crystal  space group  system  functional  calculated band gap [eV]  experimental value
wurtzite aluminum arsenide(10-10) surface  -  3.5-Å-thick slab  HSE03  3.0  bulk AlAs (F-43m): band gap = 2.16 eV (298 K)
TaTi  Pm-3m  -  rev-vdW-DF2  0.0  -
GeP  C2/m  sheet, 2 layers  HSE06@PBE  1.2  bulk GeP (C2/m): band gap = 0.9 eV
quartz (silica)  P3$_{1}$21  -  HSE06@PBE  7.4  band gap = 9.0 eV (quartz, approximate)
GaAlAsSb(11-20) surface  P3m1  8.4-Å-thick slab  r2SCAN  1.3  -
Pb$_{2}$GeSiO$_{8}$  C2/m  -  PBE0@PBE  0.3  -
rock-salt lead selenide  Fm-3m  -  LDA  0.2  band gap = 0.28 eV (300 K, direct)
β-Si3N4  P63/m  (0001) surface, 5.8 Å film  HSE06@PBE  3.7  bulk Si3N4 (amorphous): band gap = 5.0 eV (approximate value)
HfSnGe2Si4O16  C2  -  HSE06  5.6  -
D022 TaAl3  I4/mmm  -  PBEsol  0.0  band gap = 0 eV (metallic, no gap)
Ag$_{2}$ZnSiS$_{4}$  Pc  -  HSE06@PBE  2.9  optical gap = 3.28 eV
GeSiO$_{4}$(110) surface  C222$_{1}$  10.0-Å-thick slab  HSE06@PBE  5.7  -
Zn2ScInAl2O8  C2/m  -  HSE06  4.5  -
InGa$_{5}$As$_{6}$(010) surface  Cm  6.1-Å-thick slab  PBE0@PBE  1.4  -
palmierite-type Ba$_{3}$Nb$_{2}$O$_{8}$  R-3m  -  r2SCAN  5.3  -
TaNbO$_{5}$(010) surface  P2$_{1}$/m  3.8-Å-thick slab  HSE06@PBE  4.7  -
K$_{2}$TaNbO$_{6}$  R3m  -  HSE06@PBE  4.0  KTa0.5Nb0.5O3 (alloy): band gap = 3.6 eV
aluminum oxide  Pnnm  -  HSE06@PBE  5.1  Al2O3 (phase not stated): band gap = 9.0 eV (approximate)
Zr2CSe  R-3m  (11-20) surface, 5.2 Å film  PBEsol  0.0  bulk Zr2CSe (211 MAX phase, hexagonal, P63/mmc): band gap = 0 eV (metallic, no gap)
diplatinum silicide(010) surface  Pnma  5.5-Å-thick slab  WC  0.0  -
InAlPAs(11-20) surface  P3m1  8.2-Å-thick slab  HSE06@PBE  2.2  -
Ni$_{2}$AsSb(11-20) surface  P-6m2  3.8-Å-thick slab  r2SCAN  0.0  -
zinc-blende gallium phosphide(110) surface  -  17.5-Å-thick slab  rSCAN  1.4  GaP (F-43m): band gap = 2.3 eV (p-type)
rutile iridium oxide  -  -  optB88-vdW  0.0  band gap = 0 eV (rutile, metallic, no gap)